| Compound | Symmetry | Case | Method | Remark | Result | experiment |
|---|---|---|---|---|---|---|
| Pb8S4TeSe3 | - | two-dimensional structure | PBEsol | doubtful | ionization potential 4.3 eV | - |
| MgHfZrPd(110) surface | P4mm, #99 | 9.2-Å-thick slab | MGGAC | - | work function 4.0 eV | - |
| ZrVCu2Ga4 | P4mm, #99 | - | PBEsol | - | density of states within about 0.4 eV of the Fermi level 0.549 states/eV per atom | - |
| Nb2VAu2 | I4/mmm, #139 | - | r2SCAN | - | energy of formation -0.1 eV per atom | - |
| Zr4Zn2S(010) surface | C2/m, #12 | 9.4-Å-thick slab | HSEsol | - | work function 3.3 eV | - |
| ThSi2-type yttrium disilicide | I41/amd, #141 | Nb substitutional on Si, 1 of 20 replaced | PBEsol | - | density of states within about 0.4 eV of the Fermi level 0.469 states/eV per atom | - |
| AgSbS2 | P2/c | (001) surface, 10.8 Å film | HSEsol | - | calculated band gap 2.0 eV | bulk AgSbS2 (miargyrite, monoclinic, Cc): band gap = 1.72 eV (powder, diffuse reflectance spectroscopy) |
| Sr2PtNi3Sb4 | P-4m2, #115 | neutral vacancy on the Sb sublattice (site 2 of 3), 30-site supercell, all Δμ = 0 relative to the elemental phases | HSE06 | doubtful: it includes the strain energy of another functional's geometry | defect formation energy 1.4 eV | - |
| SrScCuSeTe2(110) surface | Cmcm, #63 | 4.0-Å-thick slab | HSE06 | - | mean distance to the nearest neighbour 2.567 Å; distance between the film's outermost nuclei 3.095 Å; shortest distance between two atoms 2.344 Å | - |
| Ba8Au2P(010) surface | C2/m, #12 | 9.9-Å-thick slab | r2SCAN+D3(BJ)-ATM | - | work function 2.2 eV | - |
| InGa2As2Sb | P1 | - | PET-OMAD-S (machine-learned potential) | - | shear modulus (Hill average) 28.48 GPa; Young's modulus (Hill average) 72.68 GPa; Poisson's ratio (Hill average) 0.276; longitudinal speed of sound in a polycrystal 4.081 km/s; transverse speed of sound in a polycrystal 2.270 km/s; elastic Debye temperature 253.0 K | - |
| Mg3Y3IrPt2(10-10) surface | P-62m, #189 | 6.3-Å-thick slab | PBEsol | doubtful | density of states within about 0.2 eV of the Fermi level 0.669 states/eV per atom | - |